When MoReS4 (P-6m2) is calculated with PBE (remark: doubtful: it includes the strain energy of another functional's geometry), the formation energy per atom is -0.55 eV atom⁻¹.
We ran r²SCAN on MnPdGe (P-62m) (in the ferromagnetic phase) and found that its formation energy per atom is -0.42 eV atom⁻¹.
We ran SevenNet-0 (machine-learned potential) on CsNbSe3 (Pm-3m) and found that its formation energy per atom is -0.76 eV atom⁻¹.
When antiperovskite Ni3ZnC is calculated with PBE, the formation energy per atom is -0.08 eV atom⁻¹.
We ran LDA on AlB5N4P2 (Cm) (remark: doubtful: it includes the strain energy of another functional's geometry) and found that its formation energy per atom is -0.58 eV atom⁻¹.
When MgNi3Zn3O8 (R-3m) is calculated with PBE+U, the formation energy per atom is -1.48 eV atom⁻¹.
We ran SevenNet-l3i5 (machine-learned potential) on alpha-CsPbI3 (Pm-3m) and found that its formation energy per atom is -1.12 eV atom⁻¹. In the lab, CsPbI3 (Pnma) shows a formation enthalpy of -538.9 kJ/mol, or -1.117 eV/atom (solution calorimetry in DMSO).
We ran PET-OMat-S (machine-learned potential) on HfVSi2 (Pmn21) and found that its formation energy per atom is -0.59 eV atom⁻¹.
We ran PBEsol on ZrSi3O8 (P3m1) and found that its formation energy per atom is -2.88 eV atom⁻¹.
We ran MS2 on TiNbVN3 (P-6m2) (P-6m2 atomic arrangement with 0% mixed pairs) (remark: doubtful: it includes the strain energy of another functional's geometry) and found that its formation energy per atom is -1.25 eV atom⁻¹.
When Ca2TiNbO6 (Pmm2) is calculated with SevenNet-0 (machine-learned potential), the formation energy per atom is -2.91 eV atom⁻¹.
When Co2ZrV2 (I4/mmm) is calculated with PBE (remark: doubtful: it includes the strain energy of another functional's geometry), the formation energy per atom is 0.06 eV atom⁻¹.
We ran PBEsol on LaNbO4 (Cmmm) and found that its formation energy per atom is -3.00 eV atom⁻¹.
We ran PBEsol on NbWSe4 (Cmmm) and found that its formation energy per atom is -0.38 eV atom⁻¹.
When BaSrRu2O6 (Imm2) is calculated with revPBE (remark: doubtful: it includes the strain energy of another functional's geometry), the formation energy per atom is -1.60 eV atom⁻¹.
When BiSbS3 (Cm) is calculated with r2SCAN+D3(BJ) (remark: doubtful: it includes the strain energy of another functional's geometry), the formation energy per atom is -0.37 eV atom⁻¹.
We ran LDA on CdCl2-type NiCl2 and found that its formation energy per atom is -0.79 eV atom⁻¹. Measurements on it find a formation enthalpy of -305.5 kJ/mol, or -1.055 eV/atom (CdCl2 type).
When Hg4SSeTe2 (Pm) is calculated with PBEsol (remark: doubtful: it includes the strain energy of another functional's geometry), the formation energy per atom is -0.15 eV atom⁻¹.
We ran r2SCAN+D3(BJ) on AuGaO2 (P4/mmm) and found that its formation energy per atom is -0.50 eV atom⁻¹.
We ran LDA on Mn2OS (R-3m) (in the ferromagnetic phase) and found that its formation energy per atom is -0.95 eV atom⁻¹.
When Sb2SC (P63/mmc) is calculated with PBE (remark: doubtful: it includes the strain energy of another functional's geometry), the formation energy per atom is 0.75 eV atom⁻¹.
We ran MACE-MPA-0+D3(BJ) (machine-learned potential) on InAl5As6 (P31m) and found that its formation energy per atom is -0.38 eV atom⁻¹.
We ran PET-OMAD-S (machine-learned potential) on WSi2 (Fm-3m) and found that its formation energy per atom is 0.38 eV atom⁻¹. When WSi2 (I4/mmm) is measured, the formation enthalpy is -22.168 kcal/mol (298 K).
When Li2Mg3F8 (R-3m) is calculated with LDA (remark: doubtful: it includes the strain energy of another functional's geometry), the formation energy per atom is -3.48 eV atom⁻¹.
We ran SevenNet-l3i5 (machine-learned potential) on MgZn2S2Se (P3m1) and found that its formation energy per atom is -0.97 eV atom⁻¹.
When Sn2SiGe3 (P3m1) is calculated with PET-OMat-S (machine-learned potential), the formation energy per atom is 0.09 eV atom⁻¹.
When ZnSnN2 (P-4m2) is calculated with revPBE (remark: doubtful: it includes the strain energy of another functional's geometry), the formation energy per atom is 0.18 eV atom⁻¹.
We ran PBE on LiMnPO4 (Fdd2) (remark: not the ground state) and found that its formation energy per atom is -2.09 eV atom⁻¹.
When Ge3N4 (I-43d) is calculated with PBEsol, the formation energy per atom is -0.15 eV atom⁻¹. In the lab, Ge3N4 (phase not stated) shows a formation enthalpy of -61.9 kJ/mol (298 K).
When Re2AgAl (P4/mmm) is calculated with PBEsol, the formation energy per atom is 0.53 eV atom⁻¹.
We ran MACE-MPA-0 (machine-learned potential) on Zr3Ti3C4 (P3m1) and found that its formation energy per atom is -0.67 eV atom⁻¹.
We ran PBEsol on Ta2TiN3 (P-6) and found that its formation energy per atom is -1.45 eV atom⁻¹.